tetragonal Hf2Pd3Rh [P4mm, no. 99] by r2SCAN => E_f -0.79 eV/atom
orthorhombic CoPdPtRu [Pmmm, no. 47] by r2SCAN (remark: doubtful: it includes the strain energy of another functional's geometry) => E_f 0.10 eV/atom
orthorhombic AgSe3SrY [Cmcm, no. 63] by r²SCAN+rVV10 (remark: doubtful: it includes the strain energy of another functional's geometry) => E_f -1.76 eV/atom
orthorhombic Ag3Cl2S [Immm, no. 71] by r2SCAN => E_f -0.39 eV/atom
rhombohedral Al2HfMgO6 [R3, no. 146] by SevenNet-l3i5 (machine-learned potential) => E_f -3.06 eV/atom
MgCdHg2Se4 [R3m], R3m order with 10% unlike pairs by PBEsol => E_f -0.54 eV/atom
rhombohedral Mo2O6TiV [R3, no. 146] by LDA (remark: doubtful: it includes the strain energy of another functional's geometry) => E_f -2.59 eV/atom
triclinic C8CoFeSr6 [P-1, no. 2] by PET-OMat-S (machine-learned potential) => E_f -0.02 eV/atom
tetragonal Ag2BaSiSn [I4mm, no. 107] by r2SCAN => E_f -0.33 eV/atom
tetragonal Ni4Rh5Zn [P4/mmm, no. 123] by MACE-MPA-0 (machine-learned potential) => E_f 0.03 eV/atom
Ti4AlN3 [P63/mmc] by MACE-MPA-0 (machine-learned potential) => E_f -1.50 eV/atom
rhombohedral FeNi2O6Rh [R3, no. 146], R3-ordered, unlike-pair fraction 50% by PBEsol (remark: doubtful) => E_f -0.98 eV/atom
Mg4Zn2S3Te3 [P3m1] by PBEsol => E_f -0.92 eV/atom
Ag2ZnGeSe4 [Pmn21] by PBEsol => E_f -0.27 eV/atom
cubic tantalum(IV) sulfide [Pa-3, no. 205] by LDA => E_f -0.88 eV/atom [measured: TaS2 (P63/mmc): formation enthalpy = -354 kJ/mol (powder, Kubaschewski's thermochemical tables)]
tetragonal CdO3Sn2 [P4mm, no. 99] by LDA (remark: doubtful: it includes the strain energy of another functional's geometry) => E_f -1.26 eV/atom